DFT results

1. Ag2 Th1 (space group P6/mmm): GGA-PBEsol mean atomic volume 22.0 Å3/atom [experiment: volume = 22.65 Å³/atom (diffraction)]